First-principles data

monoclinic HfSn2GeO8 (P2/m, monoclinic), at the lattice parameters of HfTi2GeO8 by DFT (PBE) -> theoretical bandgap energy 2.14 eV
wurtzite ZnSe (P63mc), +0.75% biaxial strain in the (0001) plane by DFT (PBEsol) -> volume 22.7 A^3/atom [expt.: unstrained ZnSe (P63mc): volume 22.39 Å³/atom (diffraction)]
orthorhombic BaVO2S (Pmm2, orthorhombic), [010] axis strained by +2.25%, remaining dimensions unchanged by DFT (r2SCAN) -> density of states within about 0.2 eV of the Fermi energy 0.283 states/eV per atom, spin polarization P close to the Fermi level 99.59 %, highest spin magnetic moment among all atomic sites 1.011 Bohr magnetons
monoclinic Ge3TiO8 (P2/m, monoclinic) by DFT (PBEsol) -> volume 9.7 A^3/atom
orthorhombic Ga3PSb2 (Imm2, orthorhombic) by DFT-LDA -> formation energy per atom -0.19 eV per atom
orthorhombic TaMo (Cmmm, orthorhombic) by DFT (PBE) (remark: without LO-TO splitting) -> ω_max(Γ) 214 cm-1
monoclinic ordered In0.5Ga0.5As (Cm, monoclinic) by MS2 (remark: doubtful: it includes the strain energy of another functional's geometry) -> formation energy per atom -0.27 eV per atom
monoclinic NaP2BiSe6 (P2_1, monoclinic), ε_biax = +1% in the (001) plane, all other strains zero by revPBE+D3(BJ) -> theoretical bandgap energy 1.70 eV